Compound  Symmetry  System  Theory  Remark  Result  measured
PbFCl-type BaBrF  -  -  TDDFT on the F centre (PBE0, in an embedded cluster)  -  average TD-DFT excitation energy of the F-center absorption band 2.58 eV; TD-DFT energy of the lowest component of the F-centre absorption band 2.46 eV; F-band splitting from TDDFT 0.35 eV  -
(110)-oriented Ga$_{3}$Ba$_{2}$Ge surface  Fmmm  -  r²SCAN+rVV10  -  specific surface energy 0.91 J m⁻²  -
SbAsS$_{3}$  Pnma  -  r²SCAN+rVV10  -  cell volume per atom 23.7 Å³/atom  -
Ge$_{7}$TaTe$_{16}$  I$\bar{4}$  -  HSE  -  theoretical energy gap 0.58 eV  -
K$_{2}$BaMgP$_{2}$O$_{8}$  P$\bar{3}$m1  -  HSE  -  cell volume per atom 13.3 Å³/atom  -
Ta$_{2}$MgN$_{4}$  Cmcm  -  HSE  -  cell volume per atom 11.0 Å³/atom  -
Sc2TlC  P63/mmc  -  r²SCAN  -  incompressibility 90 GPa  -
double perovskite WMgBa$_{2}$O$_{6}$  -  -  r²SCANh  -  cell volume per atom 13.3 Å³/atom  volume = 13.35 Å³/atom (diffraction)
Co$_{3}$Fe$_{2}$Ge  P$\bar{3}$m1  neutral Co vacancy (V$_{\mathrm{Co}}$)  r²SCAN  -  vacancy-induced Δμ$_{tot}$ -2.77 Bohr magnetons  -
Ga$_{3}$NiSc$_{2}$  Cm  -  r²SCAN  -  magnetization M 0.00 μB/atom  -
(010)-oriented ordered Tl$_{3}$Te$_{1.5}$S$_{0.5}$ surface  P2$_{1}$/c  -  r²SCAN  -  ionisation energy 4.51 eV  -
In$_{3}$LaS$_{6}$  P2$_{1}$/m  neutral S vacancy (V$_{\mathrm{S}}$)  r²SCAN+rVV10  -  vacancy-induced Δμ$_{tot}$ 0.00 Bohr magnetons  -
Zn$_{2}$GeSiN$_{4}$  P2$_{1}$  -  DD-RSH-CAM  -  theoretical electronic band gap from the dielectric-dependent range-separated hybrid DD-RSH-CAM 4.84 eV  -
(110)-oriented Hf$_{2}$ScSb surface  I$\bar{4}$  slab: large  RPBE  -  DFT-RPBE adsorption energy E$_{ads}$ of H -0.88 eV  -
SnPt$_{2}$Se$_{3}$  P$\bar{3}$m1  -  r²SCAN+rVV10  -  cell volume per atom 21.1 Å³/atom  -
LaMnSi2  Cmcm  -  r²SCAN  -  elongation of the equilibrium crystal shape 1.016; Wulff shape flatness 1.22; fractional area of the dominant set of symmetry-equivalent faces on the Wulff polyhedron 40 %; mean surface energy of the equilibrium morphology 1.08 J m⁻²; formation energy E$_{f}$ of 5 nm NPs -0.489 eV per atom; Wulff crystal sphericity 0.92  -
Ni$_{7}$MgLi$_{6}$O$_{16}$  P$\bar{1}$  -  r²SCAN  -  formation energy from the elements -1.54 eV per atom  -
TaHfSe$_{4}$  C2/m  -  r²SCAN  -  cell volume per atom 24.7 Å³/atom  -
(0001)-oriented La$_{6}$SbBr$_{8}$ surface  R$\bar{3}$  -  r²SCAN+rVV10  -  vacuum work function 3.82 eV  -
Er3CuSiS7  P6_3  -  r²SCAN+rVV10  4f moments left out  magnetization M 0.00 μB/atom  -
V$_{2}$MgO$_{5}$  Cmcm  -  r²SCAN  -  ρ 3.40 g cm⁻³; decomposition energy (negative if stable) 32 meV/atom; energy of cohesion 5.89 eV per atom  -
InCdPS  R3m  donors: 5, acceptors: 5, bias: 0.3  Kwant, on bands from HSE06 with spin-orbit coupling  -  tunnel current density J$_{tun}$ at a reverse voltage of 0.3 V 4.1 log₁₀ of A/cm²; zero-bias tunnelling resistance-area product R$_{0A}$ -3.9 log₁₀ of Ω cm²; peak forward tunneling current density 2.3 log₁₀ of A/cm²  -
alpha-Hf$_{2}$O$_{9}$P$_{2}$  C2/m  -  G0W0@r²SCAN  -  theoretical smallest vertical QP gap minus fundamental QP gap (G₀W₀ without e–h interaction) 0.16 eV  -
V$_{3}$Sb$_{4}$  C2/m  -  GGA-PBEsol  -  cell volume per atom 19.8 Å³/atom  -